Q: What does GGA-PBEsol give for WPt (No. 129)?
A: The lowest optical phonon at the zone centre (negative if imaginary) is 52.79 cm⁻¹.

Q: What does SevenNet-l3i5 (machine-learned potential) give for Al5P4As (Imm2)?
A: The lowest optical phonon at the zone centre (negative if imaginary) is 87.34 cm⁻¹.

Q: What does PET-OMAD-S (machine-learned potential) give for InAl2Sb2As (No. 44)?
A: The lowest optical phonon at the zone centre (negative if imaginary) is 51.12 cm⁻¹.

Task: estimate the PBE+D3(BJ) result for 1T-TaS2 (P-3m1).
Answer: lowest optical phonon at the zone centre (negative if imaginary) 226.5 cm⁻¹

Task: estimate the rigid-ion Morse (force field) result for Ca2SnO4 (Pbam) (-0.5% uniaxial strain along [001]).
Answer: lowest optical phonon at the zone centre (negative if imaginary) 93.68 cm⁻¹

Q: What does GGA-PBEsol give for CdZnTe2 (P-4m2)?
A: The lowest optical phonon at the zone centre (negative if imaginary) is 44.64 cm⁻¹.

Task: estimate the GGA-PBEsol result for cubic perovskite RbZnF3 (Pm-3m) (+1.5% shear strain between [110] and [001]).
Answer: lowest optical phonon at the zone centre (negative if imaginary) 113.5 cm⁻¹, mean electronic relative permittivity 2.545 and long-wavelength refractive index (mean over directions) 1.595
In the lab, unstrained RbZnF3 (Pm-3m) shows a refractive index of 1.508 (powder, at 589 nm, grain immersion).

Task: estimate the GGA-PBEsol result for ordered Sn0.25Ge0.75 (No. 164) (ε_biax = -0.8% in the (0001) plane).
Answer: lowest optical phonon at the zone centre (negative if imaginary) 35.53 cm⁻¹

Task: estimate the WC result for In2GaSbAs2 (Imm2).
Answer: lowest optical phonon at the zone centre (negative if imaginary) 50.04 cm⁻¹

Task: estimate the SevenNet-l3i5 (machine-learned potential) result for skutterudite NiAs3.
Answer: lowest optical phonon at the zone centre (negative if imaginary) 73.30 cm⁻¹

Task: estimate the PET-OMat-S (machine-learned potential) result for SrGaSO2 (No. 123).
Answer: lowest optical phonon at the zone centre (negative if imaginary) -128.0 cm⁻¹

Task: estimate the GGA-PBE result for RuCuAl (No. 216) (ε_biax = -1.5% in the (111) plane).
Answer: lowest optical phonon at the zone centre (negative if imaginary) 209.7 cm⁻¹

Task: estimate the SevenNet-l3i5 (machine-learned potential) result for ordered Mo0.5W0.5N (No. 123).
Answer: lowest optical phonon at the zone centre (negative if imaginary) -342.3 cm⁻¹

Task: estimate the PET-MAD-S 1.6 (machine-learned potential) result for InBP2 (P3m1).
Answer: lowest optical phonon at the zone centre (negative if imaginary) 96.77 cm⁻¹

Q: What does MACE-MPA-0+D3(BJ) (machine-learned potential) give for ferroelectric sodium nitrite (+1.6% strain along the [001] axis, no transverse cell relaxation)?
A: The lowest optical phonon at the zone centre (negative if imaginary) is 133.3 cm⁻¹.

Q: What does SevenNet-0 (machine-learned potential) give for Ca2TiNbO6 (No. 123)?
A: The lowest optical phonon at the zone centre (negative if imaginary) is -96.69 cm⁻¹.

Task: estimate the r2SCAN meta-GGA result for hcp copper (No. 194).
Answer: lowest optical phonon at the zone centre (negative if imaginary) 114.5 cm⁻¹

Q: What does PET-OMAD-S (machine-learned potential) give for MgZnO2 (R3m) (-0.75% biaxial strain in the (10-10) plane)?
A: The lowest optical phonon at the zone centre (negative if imaginary) is 112.8 cm⁻¹.

Task: estimate the optB88-vdW result for zinc blende iron mononitride (+1.6% strain along the [110] axis, no transverse cell relaxation).
Answer: lowest optical phonon at the zone centre (negative if imaginary) 618.4 cm⁻¹

Task: estimate the GGA-PBEsol result for VTa (No. 65).
Answer: lowest optical phonon at the zone centre (negative if imaginary) 135.3 cm⁻¹

Q: What does PET-OMat-S (machine-learned potential) give for HfSi5C3Ge3 (No. 6)?
A: The lowest optical phonon at the zone centre (negative if imaginary) is -41.31 cm⁻¹.

Task: estimate the DFT-LDA result for cubic perovskite BaRuO3 (Pm-3m) (at 4 GPa).
Answer: lowest optical phonon at the zone centre (negative if imaginary) 158.8 cm⁻¹

Q: What does GGA-PBE give for A15 Zr3Au?
A: The lowest optical phonon at the zone centre (negative if imaginary) is 85.13 cm⁻¹.

Q: What does PBE+D3(BJ) give for ordered In0.25Ga0.75Se (No. 156)?
A: The lowest optical phonon at the zone centre (negative if imaginary) is 18.19 cm⁻¹.

Task: estimate the GGA-PBE result for silicon dioxide (SiO2) (No. 74) (ε_biax = +0.8% in the (100) plane).
Answer: lowest optical phonon at the zone centre (negative if imaginary) -48.98 cm⁻¹

Task: estimate the MACE-MPA-0 (machine-learned potential) result for TiGeSi2O8 (No. 44).
Answer: lowest optical phonon at the zone centre (negative if imaginary) 170.7 cm⁻¹

Q: What does GGA-PBEsol give for SnSi5 (No. 156) (+1.2% shear, axes [0001] and [11-20])?
A: The lowest optical phonon at the zone centre (negative if imaginary) is 65.11 cm⁻¹.

Task: estimate the GGA-PBE result for Cd3ZnSe2Te2 (No. 156) (uniaxial strain ε = -4.5% along [0001]).
Answer: lowest optical phonon at the zone centre (negative if imaginary) 21.06 cm⁻¹

Q: What does PBE+D3(BJ) give for Mo2S2SeTe (No. 156) (uniaxial strain ε = -2% along [0001])?
A: The lowest optical phonon at the zone centre (negative if imaginary) is 38.91 cm⁻¹.

Task: estimate the MACE-MPA-0 (machine-learned potential) result for Ge2ZrTiO6 (P4mm).
Answer: lowest optical phonon at the zone centre (negative if imaginary) -173.4 cm⁻¹

Task: estimate the MACE-MPA-0 (machine-learned potential) result for Cu4In7Sn (No. 215).
Answer: lowest optical phonon at the zone centre (negative if imaginary) 52.70 cm⁻¹

Task: estimate the MACE-MPA-0 (machine-learned potential) result for Ta4NbMo3C4 (No. 6).
Answer: lowest optical phonon at the zone centre (negative if imaginary) 78.17 cm⁻¹